Task: estimate the r2SCAN meta-GGA result for AgCrAs2O7 (C2, No. 5).
Answer: largest on-site spin moment 2.890 Bohr magnetons

Q: What does revPBE+U give for layered perovskite potassium tetrafluoronickelate?
A: The largest on-site spin moment is 1.849 Bohr magnetons.
Experiment gives it an ordered moment of 2 μB (K2NiF4 type, for Ni).

Q: What does DFT (PBEsol) give for CoF2 (P42/mnm)?
A: The largest on-site spin moment is 2.607 Bohr magnetons.
As measured, it has an ordered moment of 2.57 μB (for Co, at a low temperature).

Task: estimate the DFT (PBEsol) result for Ru3Ge (ruthenium germanide) (Pm-3m, No. 221) (remark: doubtful).
Answer: largest on-site spin moment 0.173 Bohr magnetons